DFT results

At the r²SCAN level, SrPdSb2O6 (No. 146) (remark: doubtful: two programs disagree under PBEsol) shows a volume of 15.2 Å³ per atom.

According to HSE, Ca6Mg2CN (No. 123) has a volume of 26.4 Å³ per atom.

According to SOGGA, In2Ge2S7 (No. 227) has a volume of 19.9 Å³ per atom.

At the rVV10 level, O1-NiO2 (No. 164) (remark: doubtful: it relaxed to a cell whose proportions differ from the given one's by over 8%) shows a volume of 10.0 Å³ per atom.

According to r2SCANh, Sb2Te3 (No. 167) (uniaxially strained by -1% along [1-100]) has a volume of 39.8 Å³ per atom. Experiment gives unstrained Sb2Te3 (R-3m) a volume of 31.24 Å³/atom (diffraction).

According to PET-OMat-S+D3(BJ) (machine-learned potential), ordered InSe0.5S0.5 (No. 160) has a volume of 27.8 Å³ per atom.

According to PET-OMat-S (machine-learned potential), WTa2Co (No. 166) has a volume of 16.1 Å³ per atom.

At the GGA-PBEsol level, ordered Ti2MnRh2AuAl1.5Ga0.5 (No. 42) (uniaxially strained by +1.5% along [010]) shows a volume of 14.0 Å³ per atom.